DFT results

Experimentally, ScNbO4 (P2/c) has an optical gap of 4.8 eV (from a fit with excitons, not a Tauc plot, at room temperature, by diffuse reflectance, on a powder). With mBEEF, we obtain for the (010) facet of wolframite-type scandium orthoniobate (5.7-Å-thick slab) a calculated minimum direct energy gap of 4.411 eV.
Calculations on the (11-20) facet of RbScGeBr6 (P312) (3.5-Å-thick slab) with sX-LDA yield a calculated minimum direct energy gap of 3.327 eV.
Calculations on the (100) facet of Ag3PSe4 (Pmn21) (11.8-Å-thick slab) with HSE12 yield a calculated minimum direct energy gap of 2.318 eV.
Calculations on a sheet of In4S2Se3Te (Pm) (1 layer) with rVV10 yield a calculated minimum direct energy gap of 0.559 eV.
Calculations on the (11-20) facet of In2Al3P4Sb (R3m) (4.1-Å-thick slab) with HSE06 yield a calculated minimum direct energy gap of 2.642 eV.
As measured, bulk BaCrO4 (Pnma) has a band gap of 2.63 eV (powder, UV-visible diffuse reflectance). Calculations on the (100) facet of barium chromate(VI) (BaCrO4) (Pnma) (9.0-Å-thick slab) with HSE06 yield a calculated minimum direct energy gap of 4.115 eV.
Calculations on the (11-20) facet of HgGeS (P3m1) (10.7-Å-thick slab) with r2SCAN+SOC yield a calculated minimum direct energy gap of 1.269 eV.
With HSE06, we obtain for the (11-20) facet of MgCd3SeTe3 (P3m1) (9.0-Å-thick slab) a calculated minimum direct energy gap of 2.505 eV.
Calculations on the (11-20) facet of MgCdZn2Te4 (P3m1) (6.6-Å-thick slab) with HSE06 yield a calculated minimum direct energy gap of 2.979 eV.
Calculations on the (110) facet of beta-barium fluorozirconate (6.3-Å-thick slab) with HSE03 yield a calculated minimum direct energy gap of 8.226 eV.
With HSE06+D3, we obtain for Sc2BiSbTe6 (Pm) a calculated minimum direct energy gap of 1.203 eV.
With r²SCAN, we obtain for the (11-20) facet of Cs2PbF6 (P-3m1) (12.8-Å-thick slab) a calculated minimum direct energy gap of 4.092 eV.
With GW (G0W0 from r2SCAN), we obtain for the (110) facet of Ca2Hf3O8 (C2/m) (5.5-Å-thick slab) a calculated minimum direct energy gap of 6.260 eV.
With HISS, we obtain for HgZnSSe (P2221) a calculated minimum direct energy gap of 1.528 eV.
Experimentally, Cs2O (R-3m) has a smallest direct gap of 2.2 eV (powder, 4.2 K, optical absorption). With PBE0@PBE, we obtain for anti-CdCl2-type dicesium oxide a calculated minimum direct energy gap of 3.567 eV.
With HSE06, we obtain for the (11-20) facet of YAgSe2 (P-3m1) (4.0-Å-thick slab) a calculated minimum direct energy gap of 2.380 eV.
Calculations on the (11-20) facet of SrPtTeO6 (P312) (5.2-Å-thick slab) with LDA (remark: doubtful: the gap is so narrow that the bands may be crossed or inverted) yield a calculated minimum direct energy gap of 0.117 eV.
Calculations on the (100) facet of CsAc2F7 (Cmmm) (7.8-Å-thick slab) with HSE06 yield a calculated minimum direct energy gap of 7.390 eV.
Calculations on a sheet of ScAlCl6 (R3) (1L) with LDA yield a calculated minimum direct energy gap of 3.686 eV.
Calculations on CaPS3 (R-3) with SCAN+rVV10 yield a calculated minimum direct energy gap of 3.227 eV.
With HSE06, we obtain for Fr2NaInF6 (Fm-3m) a calculated minimum direct energy gap of 7.266 eV.
Calculations on the (010) facet of imiterite Ag2HgS2 (11.8-Å-thick slab) with HSE06 yield a calculated minimum direct energy gap of 1.681 eV.
Calculations on the (110) facet of CaZnTeO5 (C2/c) (10.1-Å-thick slab) with HSE06 yield a calculated minimum direct energy gap of 3.970 eV.
With HSE06, we obtain for the (10-10) facet of caesium auride oxide (Cs3AuO) (P63/mmc) (6.7-Å-thick slab) a calculated minimum direct energy gap of 2.368 eV.
Calculations on the (100) facet of Ba2CaS3 (Immm) (8.6-Å-thick slab) with TASK yield a calculated minimum direct energy gap of 3.701 eV.
With PBEsol, we obtain for the (100) facet of KHBr2 (I4/mcm) (3.6-Å-thick slab) a calculated minimum direct energy gap of 4.873 eV.
Calculations on the (101) facet of rubidium hexachlorotellurate(IV) (Rb2TeCl6) (I4/m) (17.7-Å-thick slab) with r²SCAN yield a calculated minimum direct energy gap of 2.916 eV.
Calculations on a (001) film of cesium tetrahydridoborate (CsBH4) (around 14 Å in thickness, indices relative to the ordered structure's axes, outermost H exchanged for F) with HISS yield a calculated minimum direct energy gap of 6.973 eV.
With HSE06, we obtain for thallous triiodide (TlI3) (Pnma) a calculated minimum direct energy gap of 2.647 eV.
With HSE06, we obtain for CdZn2STe2 (Imm2) a calculated minimum direct energy gap of 1.593 eV.
With GW (G0W0 from PBE), we obtain for MgZn2S3 (Cmc21) a calculated minimum direct energy gap of 3.901 eV.
Calculations on the (11-20) facet of SrGaSiH (P3m1) (4.2-Å-thick slab) with HSE06 yield a calculated minimum direct energy gap of 1.624 eV.